[PET-OMAD-S (machine-learned potential)] gallium aluminum nitride (GaAlN2) (P3m1), (0001) biaxial strain, ε = +2%: elastic strain energy = 11.42 meV per atom, average of the two in-plane principal stresses (tension taken as positive) = 8.105 GPa
[r²SCAN] Ti-Cu-Al compound TiCuAl2 (P-6m2): orientation-averaged ρλ product = 15.54 10⁻¹⁶ Ω m², (ρλ)_ab = 11.31 10⁻¹⁶ Ω m², (ρλ)_c = 61.63 10⁻¹⁶ Ω m², Hill-averaged Poisson ratio = 0.233, polycrystalline longitudinal sound velocity = 6.947 km s⁻¹, polycrystalline shear wave velocity = 4.097 km s⁻¹
[GGA-PBE] zirconium titanium carbide (ZrTi3C4) (Pm-3m): mean atomic volume = 11.0 Å3/atom
[GFN1-xTB (tight binding)] indium phosphide, ε_[111] = +2.4%, uniaxial: elastic strain energy = 4.093 meV per atom, uniaxial tensile stress (negative in compression) = 2.109 GPa
[GGA-PBEsol] AuCd-type PtMo: electron-phonon resistivity at 300 K = 21.0 μΩ cm
[DFT-LDA] fcc lithium: elastic stiffness c44 = 15.29 GPa, Hill-averaged Poisson ratio = 0.308 [experiment: Li (cubic, Im-3m): Poisson's ratio = 0.3734 (298 K)]
[PET-OMat-S (machine-learned potential)] Zn2CdSSe2 (I-4m2): heat of formation = -0.69 eV atom⁻¹
[GGA-PBEsol] Ag (Fm-3m), at 1.5 GPa: electron-phonon resistivity at 300 K = 1.6 μΩ cm [experiment: Ag (Fm-3m) at ambient pressure: resistivity = 1.59 μΩ cm (DC)]
[r²SCAN] Ti-Ag-Al compound TiAgAl2 (P-6m2) (remark: doubtful): e-ph coupling constant = 0.394
[r²SCAN] Ag2InSn (P4/mmm): mean atomic volume = 21.1 Å3/atom
[PET-MAD-S 1.6 (machine-learned potential)] yttrium aluminum nitride (YAlN2) (P3m1): B_0 = 138 GPa
[GGA-PBEsol] Sr2CuO3 (Immm): mean atomic volume = 14.3 Å3/atom [experiment: volume = 14.54 Å³/atom (diffraction)]